LaBi₂O₄I [P4/mmm] by r2SCAN+rVV10 → density ρ 8.05 g/cm3, signed distance to the hull of all other phases (positive above) -66 meV/atom, cohesive energy 4.88 eV per atom
TiVCS [P3̄m1] by DFT-r2SCAN → total magnetic moment per atom 0.00 μ_B/atom
chalcopyrite ZnSiP₂ by DD-r2SCANH with spin-orbit coupling → calculated band gap 2.04 eV [lab value: band gap = 2.07 eV (experimental pseudodirect gap quoted from Landolt-Börnstein)]
YCrFeSi₂ [I4̄m2], double counting: fixed, kelvin: 600 by PBEsol+DMFT at 600 K with a fixed double counting → magnetic-ion share of the DMFT DOS at the gap edge where that share is smaller (0 if gapless or if a wide band sets the gap) 0.0 %
half-Heusler LiZnSb by DFT-PBE → density ρ 5.14 g/cm3, signed distance to the hull of all other phases (positive above) -43 meV/atom, cohesive energy 2.18 eV per atom [lab value: LiZnSb (GaGeLi type, P63mc): density = 5.222 g/cm³]
CsSrPS₄ [P2₁] by DFT-PBE → density ρ 2.97 g/cm3, cohesive energy 3.79 eV per atom
GaAsO₃ [R3m] by r2SCAN+D4 → total magnetic moment per atom 0.00 μ_B/atom
LaAlF₆ [R3̄m] by DFT-HSE06 → total magnetic moment per atom 0.00 μ_B/atom
MnCl [R-3m] by PBE0 → calculated E_g^dir 3.18 eV, density ρ 3.10 g/cm3
SrAg₂SiS₄ [I4̄2m] by DFT-r2SCAN → enthalpy of formation -1.02 eV per atom
UNBr [P4/nmm] by r2SCAN+rVV10 → density ρ 9.21 g/cm3, signed distance to the hull of all other phases (positive above) -108 meV/atom, cohesive energy 5.93 eV per atom
BeCN₂ [P4₂/mmc] by DFT-PBE → enthalpy of formation -0.46 eV per atom
Ni₂ZrAl [P6₃/mmc] by DFT-r2SCAN → volume per atom 14.5 A^3/atom
Na₃MgNbO₅ [C2/m], element: Na by DFT-r2SCAN → binding energy of the most easily removed Na atom 4.32 eV, extraction voltage of the most weakly bound Na atom 4.32 V, effective volume of the most weakly bound Na atom -4.1 Å3, change in total magnetic moment of the cell on removing one Na atom 1 μB
NaSbSe₂ [C2/c] by HSEsol → calculated E_g^dir 0.95 eV, calculated energy gap including spin-orbit interaction 0.86 eV, density ρ 4.77 g/cm3, signed distance to the hull of all other phases (positive above) -54 meV/atom [lab value: NaSbSe2 (Fm-3m): band gap = 1.3 eV (298 K, approximate); NaSbSe2 (β, NaCl type, high-temperature modification, Fm-3m): density = 4.68 g/cm³ (directly measured, not X-ray density)]
Sr₂ZnWO₆ [I4/m] by DFT-r2SCAN → density ρ 6.93 g/cm3, signed distance to the hull of all other phases (positive above) -11 meV/atom, cohesive energy 5.72 eV per atom
LiHoF₄ [I4₁/a] by DFT-r2SCAN (remark: 4f levels left out) → calculated band gap 8.88 eV
KNiF₄ [Cmcm] by r2SCAN+U → total magnetic moment per atom 0.00 μ_B/atom
Ba₄N₂Se [Cmcm] by DFT-r2SCAN → enthalpy of formation -1.05 eV per atom
MnCr₃O₆ [Ibca], transition: Curie by r2SCAN fit to orders, Monte Carlo → Curie point from a fit to magnetic orderings 148 K
Bi₆O₇Se₂ [C2] by r2SCAN+D4 → enthalpy of formation -1.10 eV per atom
Ba₂(OH)₄·3H₂O [Pm] by r2SCAN+rVV10 → enthalpy of formation -1.53 eV per atom
BeBON [P3m1] by DFT-PBE → bulk modulus B_0 280 GPa
SmCrTeO6 [P-31c] by DFT-HSE06 (remark: 4f moments left out) → total magnetic moment per atom 0.00 μ_B/atom